Relaxed structures from a DFT study of interstitial Pd in CdS (P63mc)

They can include metastable forms and reference structures, such as a clean host or a free molecule. Learned potentials proposed many of the starting structures, and made any amorphous part.

A periodic cell (Cd24PdS24, charge +1, atomic moments summing to 0.8 μB), relaxed in r2SCAN+rVV10 with forces of up to 0.16 eV/Å left:
49
Lattice="8.2872 0 -6.7361 -4.1436 7.1769 -6.7361 4.1436 7.1769 6.7361" pbc="T T T"
Cd 4.18 4.77 -10.102
Cd 2.1 8.364 -10.107
S 4.105 4.792 -7.575
S 2.05 8.322 -7.58
S 6.224 8.346 -7.601
Cd 4.133 9.511 -6.793
Cd 8.25 2.332 -6.696
Cd 4.153 2.42 -6.727
Cd 2.005 5.938 -6.738
Cd 6.131 6.002 -6.697
Cd 8.278 9.556 -6.741
Pd -0.513 4.495 -5.549
S 4.19 9.577 -4.254
S 6.297 13.183 -4.263
S 4.196 2.427 -4.204
S 8.344 2.355 -4.176
S -2 5.896 -4.225
S 2.199 6.034 -4.189
S 6.28 5.988 -4.18
S 0.034 9.572 -4.239
S 8.289 9.585 -4.223
Cd 4.183 12.006 -3.644
Cd 2.096 1.282 -3.452
Cd 8.346 4.763 -3.38
Cd -1.994 8.344 -3.391
Cd 2.118 8.433 -3.406
Cd 6.243 8.38 -3.387
Cd 10.344 8.434 -3.36
Cd 4.235 4.799 -3.341
Cd 0.275 4.969 -3.015
S 4.138 11.926 -1.052
S 2.045 1.254 -0.906
S 2.005 8.302 -0.876
S -0.064 11.92 -0.891
S 8.268 4.74 -0.844
S 4.125 4.771 -0.818
S 6.261 8.342 -0.849
S 10.335 8.37 -0.837
S -0.029 4.778 -0.625
Cd 1.901 13.252 -0.169
Cd 10.325 5.968 -0.06
Cd 4.125 9.326 -0.108
Cd 4.155 2.374 -0.033
Cd 6.213 5.941 -0.028
Cd 2.093 5.962 0.081
S 6.207 6.049 2.51
S 4.099 9.702 2.54
S 2.108 6.034 2.587
Cd 4.163 4.78 3.319

A periodic cell (Cd24PdS24), relaxed in r2SCAN+rVV10 with forces of up to 0.25 eV/Å left:
49
Lattice="8.2872 0 -6.7361 -4.1436 7.1769 -6.7361 4.1436 7.1769 6.7361" pbc="T T T"
Cd 4.324 4.879 -9.994
S 2.081 8.4 -7.565
S 6.202 8.372 -7.601
S 4.17 4.805 -7.504
Cd 8.272 2.384 -6.759
Cd 2.058 6 -6.775
Cd 6.254 6.008 -6.713
Cd 4.171 9.601 -6.732
Cd 8.224 9.624 -6.732
Cd 6.221 13.084 -6.701
Pd 6.496 10.937 -4.586
S 4.141 2.441 -4.225
S 8.303 2.436 -4.226
S -1.997 6.039 -4.23
S 2.076 5.994 -4.231
S 6.234 6.025 -4.189
S 8.387 9.518 -4.195
S 0.003 9.593 -4.239
S 4.094 9.56 -4.209
S 6.202 13.277 -4.171
Cd 2.099 1.217 -3.389
Cd 0.033 4.781 -3.384
Cd 4.156 4.832 -3.399
Cd 8.307 4.825 -3.387
Cd -2.06 8.424 -3.39
Cd 2.026 8.359 -3.366
Cd 6.219 1.342 -3.343
Cd 6.227 8.406 -3.335
Cd 4.138 11.981 -3.349
S 2.067 1.208 -0.854
S 4.133 4.802 -0.861
S 8.271 4.797 -0.862
S 0.016 11.986 -0.896
S -0.007 4.778 -0.849
S 10.355 8.327 -0.816
S 2.018 8.396 -0.841
S 6.196 8.388 -0.816
S 4.131 11.966 -0.824
Cd 4.136 2.409 -0.036
Cd 2.061 5.999 -0.041
Cd 6.206 5.986 -0.022
Cd 4.102 9.565 -0.028
Cd 8.294 9.557 -0.032
Cd 2.061 13.17 -0.026
S 2.097 5.969 2.493
S 6.239 6.009 2.508
S 4.162 9.576 2.516
Cd 4.183 4.798 3.319
Cd 2.184 8.305 3.408

A periodic cell (Cd24PdS24, charge +2, atomic moments summing to 1.6 μB), relaxed in r2SCAN+rVV10 with forces of up to 0.15 eV/Å left:
49
Lattice="8.2872 0 -6.7361 -4.1436 7.1769 -6.7361 4.1436 7.1769 6.7361" pbc="T T T"
Pd 4.141 7.151 -11.036
S 4.099 4.755 -7.478
S 2.036 8.376 -7.489
S 6.205 8.37 -7.488
Cd 2.026 5.975 -6.709
Cd 6.183 5.961 -6.729
Cd 4.12 9.563 -6.713
S 8.288 2.324 -4.254
S 6.241 13.177 -4.251
S 4.088 2.421 -4.21
S 6.194 5.935 -4.202
S -2.11 6.016 -4.234
S 2.034 6.019 -4.187
S 8.278 9.508 -4.213
S 0.054 9.605 -4.212
S 4.18 9.581 -4.191
Cd 4.097 4.81 -3.354
Cd 6.209 8.32 -3.356
Cd 0.08 4.726 -3.31
Cd 8.281 4.867 -3.319
Cd 2.111 8.4 -3.348
Cd 4.05 11.919 -3.311
Cd 6.03 1.288 -3.216
Cd -1.89 8.49 -3.209
Cd 8.254 11.742 -3.198
S 2.055 1.193 -0.853
S 10.317 8.354 -0.858
S -0.011 11.945 -0.852
S -0.042 4.776 -0.815
S 4.108 4.782 -0.834
S 8.254 4.759 -0.822
S 6.187 8.35 -0.835
S 2.053 8.362 -0.829
S 4.129 11.947 -0.815
Cd -0.036 2.361 -0.1
Cd 10.342 5.958 -0.101
Cd 2.049 13.155 -0.077
Cd 4.086 2.41 -0.005
Cd 2.045 5.977 -0.02
Cd 6.173 5.966 -0.02
Cd 4.125 9.539 -0.017
Cd 8.253 9.509 0
Cd 0.014 9.576 -0.005
S 2.074 5.931 2.515
S 6.241 6.008 2.513
S 4.096 9.575 2.518
Cd 4.177 4.818 3.358
Cd 2.069 8.318 3.353
Cd 6.169 8.388 3.36

A periodic cell (Cd48PdS48, charge +2, atomic moments summing to 1.7 μB), relaxed in r2SCAN+rVV10:
97
Lattice="0 0 13.4722 12.4308 7.1769 0 0 14.3539 0" pbc="T T T"
Pd 6.223 3.606 0.905
S 4.293 2.48 2.402
S 6.201 5.828 2.398
S 8.148 16.845 2.397
S 0.033 2.423 2.497
S 2.039 6.001 2.491
S 10.379 6.009 2.493
S 4.132 9.535 2.494
S 8.29 9.54 2.499
S 6.217 13.139 2.491
S 2.111 13.181 2.493
S 10.32 13.189 2.497
S 12.401 16.789 2.495
Cd 2.113 1.224 3.287
Cd 6.211 8.347 3.293
Cd 2.03 8.384 3.348
Cd 4.159 11.935 3.346
Cd 8.278 11.939 3.347
Cd 0.021 12.009 3.349
Cd 12.399 11.994 3.347
Cd 10.331 15.588 3.291
Cd 4.046 4.839 3.426
Cd 8.364 4.855 3.424
Cd 10.392 8.394 3.35
Cd 6.228 15.459 3.427
S 2.103 1.225 5.815
S 6.211 8.345 5.82
S 10.326 15.581 5.818
S 0.006 4.803 5.867
S 4.142 4.787 5.922
S 8.274 4.797 5.92
S 2.062 8.362 5.867
S 10.36 8.367 5.87
S 4.16 11.975 5.865
S 8.269 11.976 5.867
S 6.221 15.566 5.923
S 12.414 19.168 5.869
Cd 4.14 9.573 6.65
Cd 2.076 13.174 6.65
Cd 12.423 16.763 6.647
Cd 0.006 2.399 6.654
Cd 2.061 5.987 6.749
Cd 8.28 9.574 6.654
Cd 6.216 13.163 6.749
Cd 10.353 13.175 6.653
Cd 4.141 2.394 6.751
Cd 6.205 5.995 6.755
Cd 10.354 5.995 6.752
Cd 8.294 16.761 6.754
S 0.032 9.584 9.186
S 4.125 9.603 9.187
S 8.295 9.604 9.19
S 12.403 9.568 9.19
S 2.054 13.142 9.188
S 10.374 13.15 9.189
S 4.135 2.388 9.292
S 2.096 5.966 9.289
S 6.202 6.005 9.297
S 10.313 5.969 9.292
S 6.215 13.201 9.288
S 8.303 16.755 9.296
Cd 2.023 1.172 9.973
Cd 2.084 8.382 10.038
Cd 6.209 8.445 9.968
Cd 10.339 8.388 10.039
Cd 12.426 11.947 10.038
Cd 4.13 11.98 10.039
Cd 8.303 11.984 10.039
Cd 10.418 15.539 9.967
Cd 12.422 19.14 10.039
Cd 4.156 4.772 10.111
Cd 8.249 4.785 10.122
Cd 6.223 15.582 10.108
S 1.872 1.088 12.525
S 6.2 8.609 12.521
S 10.549 15.437 12.521
S 0.05 4.731 12.583
S 2.134 8.335 12.584
S 10.27 8.339 12.585
S 8.283 12.045 12.585
S 4.123 12.05 12.584
S 12.339 19.098 12.585
S 4.243 4.709 12.712
S 8.133 4.721 12.727
S 6.215 15.69 12.71
Cd 6.163 6.323 13.313
Cd 3.863 16.568 13.325
Cd 8.57 16.584 13.312
Cd 2.092 5.95 13.441
Cd 10.288 5.959 13.445
Cd 12.313 9.541 13.446
Cd 0.099 9.554 13.441
Cd 4.087 9.68 13.441
Cd 8.31 9.674 13.446
Cd 1.981 13.074 13.441
Cd 10.419 13.074 13.446
Cd 6.206 13.209 13.44

A periodic cell (Cd48PdS48), relaxed in r2SCAN+rVV10:
97
Lattice="0 0 13.4722 12.4308 7.1769 0 0 14.3539 0" pbc="T T T"
Cd 4.139 2.39 0.003
Cd 2.059 5.961 0.008
Cd 6.226 5.981 0.006
Cd 10.394 6.003 0.024
Cd 12.424 9.508 0.032
Cd 4.128 9.581 0.007
Cd 8.276 9.572 0.009
Cd 10.364 13.138 0.008
Cd 2.021 13.18 0.025
Cd 6.193 13.159 0.007
Cd 12.426 16.739 0.01
Cd 8.293 16.756 0.006
Pd 0.035 0.048 2.139
S 4.16 2.404 2.544
S 2.09 6.005 2.547
S 6.202 5.988 2.545
S 0.005 9.573 2.549
S 4.158 9.553 2.547
S 8.286 9.577 2.548
S 6.24 13.165 2.547
S 10.35 13.186 2.547
S 8.285 16.733 2.544
S 0.002 2.506 2.572
S 10.292 5.943 2.563
S 2.16 13.112 2.565
Cd 2.134 1.237 3.437
Cd 8.217 4.745 3.403
Cd 4.141 4.793 3.384
Cd 0.003 4.9 3.414
Cd 2.08 8.389 3.385
Cd 6.225 8.368 3.385
Cd 10.321 8.407 3.433
Cd 0.01 11.926 3.431
Cd 4.233 11.915 3.408
Cd 8.302 11.967 3.384
Cd 6.22 15.548 3.383
Cd 10.36 15.569 3.385
S 2.087 1.207 5.95
S 0.001 4.803 5.935
S 4.143 4.794 5.919
S 8.279 4.782 5.929
S 2.078 8.375 5.921
S 6.213 8.372 5.92
S 10.348 8.384 5.947
S 0.002 11.953 5.946
S 4.157 11.958 5.932
S 8.29 11.971 5.92
S 6.22 15.55 5.919
S 10.355 15.552 5.921
Cd 0.001 2.406 6.743
Cd 10.353 5.98 6.744
Cd 2.083 13.156 6.745
Cd 4.165 2.408 6.76
Cd 2.078 5.989 6.769
Cd 6.213 5.985 6.764
Cd 0.001 9.553 6.757
Cd 4.146 9.566 6.767
Cd 8.27 9.583 6.758
Cd 6.222 13.164 6.766
Cd 10.355 13.166 6.769
Cd 8.288 16.745 6.764
S 4.156 2.4 9.292
S 2.071 5.977 9.303
S 6.218 5.983 9.299
S 10.354 5.979 9.277
S 0 9.555 9.29
S 4.139 9.571 9.301
S 8.273 9.578 9.29
S 12.428 9.573 9.277
S 2.074 13.155 9.278
S 6.212 13.161 9.301
S 10.359 13.154 9.304
S 8.291 16.748 9.299
Cd 2.074 1.199 10.091
Cd -0.001 4.78 10.141
Cd 4.147 4.788 10.13
Cd 8.289 4.787 10.136
Cd 2.072 8.369 10.131
Cd 6.21 8.375 10.13
Cd 10.352 8.376 10.094
Cd 4.14 11.963 10.137
Cd 8.283 11.965 10.131
Cd 10.358 15.546 10.131
Cd 6.22 15.552 10.129
Cd 12.429 19.133 10.093
S 2.086 1.204 12.626
S 10.332 8.381 12.63
S 12.424 19.114 12.631
S 4.149 4.787 12.664
S 8.302 4.794 12.665
S 2.065 8.357 12.665
S 6.199 8.379 12.664
S 12.426 11.929 12.669
S 4.116 11.973 12.666
S 8.271 11.966 12.665
S 10.357 15.534 12.665
S 6.22 15.556 12.663

A periodic cell (Cd48PdS48, charge +1, atomic moments summing to 0.8 μB), relaxed in r2SCAN+rVV10:
97
Lattice="0 0 13.4722 12.4308 7.1769 0 0 14.3539 0" pbc="T T T"
Pd 0.115 14.286 2.37
S 2.071 5.945 2.532
S 6.22 6.007 2.524
S 10.34 6.027 2.499
S 0.004 9.505 2.509
S 4.115 9.574 2.531
S 8.226 9.603 2.516
S 12.381 9.551 2.511
S 2.148 13.129 2.505
S 10.365 13.132 2.529
S 6.229 13.19 2.529
S 4.21 16.782 2.505
S 8.329 16.777 2.532
Cd 4.169 4.814 3.38
Cd 8.235 4.788 3.398
Cd 2.08 8.334 3.382
Cd 6.181 8.386 3.381
Cd 4.248 11.924 3.417
Cd 8.277 11.984 3.381
Cd 12.429 12.006 3.411
Cd 10.353 15.513 3.378
Cd 6.266 15.572 3.379
Cd 2.215 1.339 3.48
Cd 10.209 8.463 3.496
Cd 12.382 18.957 3.482
S 4.148 4.786 5.907
S 8.287 4.787 5.912
S 2.066 8.363 5.907
S 6.207 8.376 5.908
S 4.148 11.957 5.926
S 8.28 11.965 5.908
S 12.429 11.954 5.921
S 10.358 15.538 5.905
S 6.22 15.557 5.905
S 2.089 1.205 5.964
S 10.342 8.38 5.98
S 12.422 19.119 5.968
Cd 2.078 5.976 6.748
Cd 6.213 5.989 6.745
Cd 6.218 13.17 6.75
Cd 8.294 16.742 6.742
Cd 0.004 2.399 6.769
Cd 4.177 2.412 6.772
Cd 10.342 5.974 6.773
Cd 4.133 9.557 6.75
Cd 8.248 9.591 6.772
Cd 2.08 13.148 6.752
Cd 10.349 13.15 6.751
Cd 12.426 16.704 6.772
S 0.002 2.392 9.292
S 2.072 5.974 9.275
S 6.217 5.985 9.273
S 10.354 5.978 9.297
S 0 9.552 9.294
S 4.135 9.564 9.277
S 8.271 9.578 9.293
S 2.075 13.156 9.282
S 6.216 13.164 9.276
S 10.358 13.15 9.278
S 8.294 16.745 9.271
S 4.157 16.752 9.294
Cd 0 4.789 10.108
Cd 4.147 4.794 10.103
Cd 8.275 4.778 10.102
Cd 2.075 8.361 10.11
Cd 6.204 8.372 10.108
Cd 10.347 8.381 10.084
Cd 0.003 11.95 10.086
Cd 4.152 11.955 10.095
Cd 8.282 11.971 10.109
Cd 10.353 15.539 10.106
Cd 2.082 15.552 10.092
Cd 6.228 15.55 10.106
S 2.076 1.202 12.632
S -0.001 4.785 12.643
S 4.146 4.793 12.639
S 2.071 8.362 12.647
S 6.206 8.375 12.642
S 10.342 8.379 12.624
S 4.157 11.951 12.63
S 8.281 11.966 12.644
S 6.223 15.55 12.643
S 10.354 15.538 12.643
S 8.273 19.128 12.638
S 12.429 19.131 12.628
Cd 4.151 2.399 13.429
Cd 10.348 5.98 13.393
Cd 8.275 9.574 13.446
Cd 12.42 9.564 13.412
Cd 2.083 13.152 13.398
Cd 12.427 16.738 13.432
Cd 2.072 5.973 13.461
Cd 6.214 5.987 13.456
Cd 4.136 9.566 13.46
Cd 10.356 13.149 13.458
Cd 6.213 13.16 13.46
Cd 8.291 16.74 13.461

A periodic cell (Cd24PdS24, charge +2, atomic moments summing to 1.6 μB), relaxed in r2SCAN+rVV10 with forces of up to 0.12 eV/Å left:
49
Lattice="8.2872 0 -6.7361 -4.1436 7.1769 -6.7361 4.1436 7.1769 6.7361" pbc="T T T"
Cd 4.164 4.794 -10.128
Cd 2.07 8.353 -10.109
S 4.195 4.745 -7.593
S 2.145 8.331 -7.585
S 6.278 8.355 -7.574
Cd 2.13 5.939 -6.749
Cd 6.151 6.018 -6.696
Cd 4.205 9.538 -6.733
Cd 6.182 13.114 -6.732
Cd 8.1 2.252 -6.589
Cd 0.228 9.48 -6.571
S 4.176 2.387 -4.227
S -2.04 6.005 -4.182
S 2.116 5.995 -4.22
S 6.275 5.99 -4.202
S 4.191 9.578 -4.214
S 8.321 9.591 -4.217
S 6.248 13.163 -4.214
S 8.308 2.384 -4.134
S 0.054 9.584 -4.114
Cd 0.043 4.797 -3.459
Cd 4.194 4.784 -3.481
Cd 8.323 4.787 -3.371
Cd -2.031 8.382 -3.36
Cd 2.157 8.369 -3.381
Cd 6.263 8.396 -3.403
Cd 4.195 11.959 -3.394
Cd 0.043 11.99 -3.349
Pd 2.103 3.564 -0.952
S 2.08 1.224 -0.871
S 0.058 4.737 -0.87
S 4.132 4.769 -0.885
S 10.305 8.32 -0.866
S 2.086 8.441 -0.855
S 6.19 8.352 -0.869
S 4.173 12 -0.861
S 8.269 4.74 -0.847
S 0.006 12.011 -0.828
Cd 6.319 6.028 0.035
Cd 8.256 9.54 -0.021
Cd 0.01 9.62 0
Cd 4.172 9.612 -0.02
Cd 2.105 6.196 0.138
Cd 2.1 13.046 0.062
S 6.248 5.969 2.533
S 4.175 9.579 2.508
S 2.105 6.002 2.598
Cd 2.1 8.426 3.342
Cd 6.243 8.37 3.274

A periodic cell (Cd24PdS24, charge +2, atomic moments summing to 1.6 μB), relaxed in r2SCAN+rVV10:
49
Lattice="8.2872 0 -6.7361 -4.1436 7.1769 -6.7361 4.1436 7.1769 6.7361" pbc="T T T"
S 4.122 4.756 -7.639
S 2.029 8.444 -7.637
S 6.193 8.377 -7.626
Cd 6.257 13.082 -6.875
Cd -2.062 6.052 -6.845
Cd 4.133 9.578 -6.826
Cd 6.238 6.044 -6.736
Cd 2.061 6.269 -6.465
S 4.167 2.39 -4.279
S -1.948 6.038 -4.314
S 4.132 9.484 -4.29
S 8.289 2.386 -4.224
S 6.216 5.987 -4.232
S 8.325 9.479 -4.24
S 0.029 9.556 -4.226
S 6.243 13.1 -4.204
S 2.099 5.95 -4.07
Cd 8.59 11.849 -3.585
Cd 3.917 11.863 -3.644
Cd 6.221 1.202 -3.437
Cd 2.09 1.264 -3.414
Cd 0.007 4.734 -3.354
Cd 4.219 4.738 -3.37
Cd 8.275 4.778 -3.4
Cd -2.06 8.416 -3.411
Cd 6.216 8.38 -3.39
Cd 2.066 8.382 -3.336
Pd 6.231 12.062 -2.074
S 2.082 1.237 -0.892
S 4.11 4.799 -0.86
S 6.21 8.365 -0.873
S 4.192 11.907 -0.924
S -0.069 4.76 -0.844
S 8.274 4.801 -0.85
S 2.066 8.337 -0.832
S 10.389 8.318 -0.84
S 0.07 11.908 -0.848
Cd 6.177 5.976 -0.06
Cd 8.304 9.484 -0.061
Cd 0.001 2.376 -0.011
Cd 4.113 2.446 -0.006
Cd 2.023 5.941 -0.025
Cd -0.006 9.508 -0.039
Cd 4.133 9.489 -0.017
S 2.064 5.935 2.505
S 6.126 6.046 2.484
S 4.13 9.565 2.498
Cd 4.115 4.753 3.342
Cd 2.117 8.297 3.353

A periodic cell (Cd24PdS24), relaxed in r2SCAN+rVV10:
49
Lattice="8.2872 0 -6.7361 -4.1436 7.1769 -6.7361 4.1436 7.1769 6.7361" pbc="T T T"
Cd 4.139 4.83 -10.112
Cd 2.126 8.335 -10.086
Cd 6.178 8.351 -10.104
Pd 3.933 7.042 -7.922
S 4.164 4.64 -7.581
S 1.976 8.441 -7.557
S 6.268 8.384 -7.578
Cd 8.26 2.375 -6.774
Cd 1.928 5.874 -6.669
Cd 6.221 5.94 -6.697
Cd 4.143 9.582 -6.705
S -2.063 5.979 -4.25
S 6.204 13.151 -4.269
S 4.178 2.363 -4.197
S 8.289 2.399 -4.247
S 2.058 5.952 -4.168
S 6.22 5.988 -4.181
S -0.024 9.557 -4.2
S 4.141 9.572 -4.186
S 8.29 9.598 -4.222
Cd -0.031 4.771 -3.365
Cd 4.154 4.758 -3.399
Cd 8.298 4.776 -3.393
Cd 2.062 8.368 -3.411
Cd 6.233 8.393 -3.396
Cd 4.145 11.982 -3.413
S 2.038 1.183 -0.877
S 4.118 4.787 -0.86
S 8.274 4.763 -0.862
S 6.2 8.339 -0.858
S 10.364 8.334 -0.885
S 2.069 8.35 -0.871
S -0.005 11.949 -0.879
S 4.081 11.91 -0.88
S -0.015 4.77 -0.84
Cd 10.353 5.948 -0.06
Cd 4.028 2.433 0.023
Cd 6.202 5.947 -0.032
Cd 2.051 5.972 -0.024
Cd 8.288 9.426 0.027
Cd 4.133 9.526 -0.024
Cd 0.049 9.581 -0.009
Cd 2.045 13.155 -0.041
S 2.069 5.986 2.508
S 6.206 5.98 2.502
S 4.149 9.57 2.508
Cd 4.139 4.781 3.327
Cd 2.064 8.383 3.32
Cd 6.223 8.375 3.326

A periodic cell (Cd48PdS48), relaxed in r2SCAN+rVV10:
97
Lattice="0 0 13.4722 12.4308 7.1769 0 0 14.3539 0" pbc="T T T"
Cd 4.137 2.389 0.025
Cd -0.001 9.561 0.031
Cd 8.279 9.564 0.022
Cd 12.421 9.555 0.021
Cd 2.064 13.154 0.024
Cd 6.209 13.154 0.022
Cd 10.345 13.155 0.022
Cd 8.282 16.74 0.025
Cd 10.355 20.327 0.023
S 2.048 5.966 2.51
S 6.228 5.975 2.529
S 4.147 9.584 2.532
S 4.14 2.412 2.554
S 0.022 9.551 2.559
S 8.279 9.562 2.552
S 12.423 9.559 2.555
S 2.07 13.162 2.558
S 6.21 13.168 2.556
S 10.347 13.155 2.556
S 8.294 16.742 2.559
S 10.364 20.32 2.557
Cd 2.077 1.204 3.372
Cd 4.137 4.827 3.381
Cd 8.283 4.782 3.379
Cd 2.114 8.341 3.396
Cd 6.192 8.36 3.381
Cd 10.347 8.363 3.37
Cd 0.005 11.942 3.374
Cd 4.141 11.963 3.379
Cd 8.276 11.953 3.371
Cd 12.428 11.959 3.357
Cd 6.206 15.563 3.373
Cd 10.373 15.55 3.374
Pd 3.945 7.058 5.552
S 4.164 4.657 5.92
S 8.275 4.776 5.917
S 1.981 8.446 5.933
S 6.273 8.398 5.916
S 10.357 8.351 5.908
S 12.371 11.923 5.901
S 4.134 11.951 5.917
S 8.272 11.964 5.909
S 2.049 15.521 5.913
S 6.221 15.515 5.912
S 10.33 15.54 5.915
S 12.405 19.154 5.913
Cd 12.417 9.534 6.75
Cd 2.058 13.132 6.749
Cd 8.264 16.742 6.748
Cd 1.939 5.891 6.821
Cd 6.23 5.958 6.792
Cd 10.335 5.975 6.753
Cd 4.147 9.588 6.789
Cd 8.339 9.595 6.763
Cd 6.204 13.135 6.752
Cd 10.328 13.159 6.751
Cd 4.138 16.624 6.781
Cd 12.329 16.796 6.783
S 2.037 5.954 9.325
S 6.213 5.969 9.309
S 4.138 9.569 9.308
S 8.287 9.565 9.292
S 12.421 9.551 9.283
S 2.058 13.147 9.285
S 6.207 13.15 9.287
S 10.343 13.154 9.285
S 4.133 16.722 9.301
S 8.276 16.734 9.285
S 12.409 16.744 9.303
S 10.35 20.325 9.288
Cd 4.133 4.766 10.11
Cd 2.057 8.367 10.104
Cd 6.214 8.369 10.114
Cd 10.35 8.359 10.127
Cd 12.389 11.933 10.133
Cd 4.134 11.965 10.124
Cd 8.275 11.955 10.127
Cd 2.057 15.534 10.13
Cd 6.212 15.537 10.132
Cd 10.343 15.54 10.134
Cd 8.288 19.121 10.124
Cd 12.42 19.136 10.133
S 4.139 4.775 12.644
S 2.065 8.373 12.639
S 6.212 8.371 12.647
S 2.066 1.191 12.664
S 10.349 8.364 12.662
S 12.406 11.945 12.663
S 4.136 11.968 12.657
S 8.277 11.956 12.661
S 6.21 15.546 12.666
S 10.355 15.546 12.668
S 8.29 19.127 12.657
S 12.426 19.13 12.668
Cd 2.059 5.974 13.449
Cd 6.214 5.975 13.466
Cd 4.138 9.569 13.469

A periodic cell (Cd24PdS24), relaxed in r2SCAN+rVV10 with forces of up to 0.24 eV/Å left:
49
Lattice="8.2872 0 -6.7361 -4.1436 7.1769 -6.7361 4.1436 7.1769 6.7361" pbc="T T T"
Cd 4.178 4.815 -10.111
Cd 2.07 8.389 -10.046
S 4.141 4.779 -7.585
S 6.217 8.313 -7.537
S 2.056 8.377 -7.525
Cd 4.157 9.545 -6.753
Cd 8.271 9.557 -6.755
Cd 4.163 2.402 -6.724
Cd 8.227 2.436 -6.709
Cd 6.233 5.891 -6.693
Cd 2.081 5.972 -6.743
Cd 6.256 13.185 -6.688
Pd 6.569 3.784 -4.56
S 8.375 2.291 -4.181
S 4.103 2.362 -4.2
S -2.036 5.97 -4.228
S 2.116 5.985 -4.212
S 6.194 6.096 -4.166
S 0.034 9.569 -4.197
S 4.152 9.609 -4.212
S 8.312 9.605 -4.22
S 6.242 13.185 -4.167
Cd 0.047 4.792 -3.414
Cd 2.118 8.368 -3.384
Cd 0.058 11.955 -3.365
Cd 4.165 11.996 -3.372
Cd 4.162 4.774 -3.333
Cd -1.946 8.306 -3.308
Cd 6.233 8.509 -3.331
Cd 8.514 4.892 -3.24
S 0.034 4.796 -0.889
S 10.348 8.365 -0.854
S 2.018 1.213 -0.83
S 4.145 4.769 -0.81
S 8.33 4.793 -0.756
S 2.069 8.38 -0.848
S 6.222 8.381 -0.819
S -0.002 11.954 -0.834
S 4.14 11.975 -0.839
Cd 4.099 2.37 0.002
Cd 2.075 5.99 -0.03
Cd 6.214 5.977 -0.023
Cd 4.137 9.578 -0.029
Cd 2.063 13.174 -0.026
S 2.179 6.038 2.509
S 6.239 5.99 2.519
S 4.153 9.587 2.504
Cd 2.091 8.421 3.358
Cd 6.172 8.359 3.382

A periodic cell (Cd24PdS24, charge +1, atomic moments summing to 0.8 μB), relaxed in r2SCAN+rVV10 with forces of up to 0.14 eV/Å left:
49
Lattice="8.2872 0 -6.7361 -4.1436 7.1769 -6.7361 4.1436 7.1769 6.7361" pbc="T T T"
S 4.119 4.757 -7.592
S 2.161 8.322 -7.602
S 6.204 8.35 -7.588
Cd 0.021 9.343 -6.926
Cd 4.178 9.61 -6.769
Cd 2.074 5.937 -6.734
Cd -2.078 5.97 -6.718
Cd 6.147 5.971 -6.726
Cd 8.236 9.547 -6.73
S 0.002 9.566 -4.275
S 4.18 2.408 -4.211
S 8.319 2.444 -4.218
S -2.095 6.009 -4.208
S 2.045 6.01 -4.192
S 6.139 5.999 -4.186
S 4.207 9.639 -4.243
S 8.284 9.585 -4.213
S 6.238 13.196 -4.229
Cd 2.16 8.428 -3.497
Cd 2.095 1.232 -3.438
Cd 6.264 1.217 -3.405
Cd -0.04 4.803 -3.415
Cd 4.086 4.776 -3.397
Cd 8.234 4.837 -3.409
Cd -2.07 8.384 -3.375
Cd 6.23 8.39 -3.37
Cd 4.201 12.009 -3.368
Cd 8.277 11.974 -3.389
Cd 0.172 12.103 -3.158
S 2.055 8.518 -0.955
S 2.007 1.148 -0.906
S -0.084 4.792 -0.883
S 8.267 4.806 -0.884
S 10.376 8.403 -0.859
S 4.09 4.74 -0.772
S 6.213 8.353 -0.841
S 4.128 11.984 -0.844
S -0.047 11.967 -0.732
Cd 1.918 6.162 -0.268
Cd 0.021 2.426 -0.006
Cd 6.199 5.967 -0.023
Cd 10.291 6.032 -0.017
Cd 4.168 9.591 -0.046
Cd 8.287 9.553 -0.022
Pd 2.967 4.215 1.393
S 6.282 6.016 2.504
S 1.999 6.085 2.474
S 4.174 9.602 2.479
Cd 2.104 8.493 3.36

A periodic cell (Cd24PdS24, charge +3, net moment 1 μB), relaxed in HSE06:
49
Lattice="8.2872 0 -6.7361 -4.1436 7.1769 -6.7361 4.1436 7.1769 6.7361" pbc="T T T"
Pd 4.24 7.225 -12.577
S 4.233 4.679 -7.523
S 1.94 8.318 -7.549
S 6.212 8.462 -7.524
Cd 2.22 5.959 -6.747
Cd 6.156 6.085 -6.703
Cd 4.037 9.456 -6.749
Cd 8.31 9.605 -6.657
Cd -0.092 9.535 -6.607
S 6.73 13.415 -4.486
S 8.307 2.189 -4.361
S -2.243 6.139 -4.363
S 6.158 5.915 -4.197
S 2.054 5.999 -4.241
S 4.201 9.463 -4.235
S 4.038 2.357 -4.096
S 8.321 9.493 -4.134
S 0.075 9.62 -4.104
Cd 0 4.817 -3.488
Cd 8.239 4.756 -3.465
Cd 6.128 1.277 -3.298
Cd 4.075 4.767 -3.327
Cd 2.114 8.336 -3.316
Cd 6.258 8.292 -3.312
Cd 10.368 8.295 -3.284
Cd -1.957 8.463 -3.268
Cd 3.841 11.703 -3.348
Cd 8.365 11.82 -3.271
Cd 1.977 1.18 -3.241
S -0.041 5.053 -0.97
S 8.106 4.632 -0.935
S 4.389 11.806 -0.93
S 4.022 4.706 -0.797
S 6.289 8.268 -0.791
S 2.093 8.453 -0.796
S 10.486 8.271 -0.68
S 0.043 12.085 -0.715
S 1.86 1.082 -0.602
Cd -0.089 2.795 -0.151
Cd 10.095 5.754 -0.15
Cd 2.412 12.92 -0.128
Cd 6.094 5.89 -0.006
Cd 2.082 6.077 0.026
Cd 4.239 9.437 0.065
Cd 8.307 9.471 0.118
S 2.051 5.925 2.566
S 6.221 6.002 2.555
S 4.093 9.576 2.599
Cd 4.144 4.829 3.427
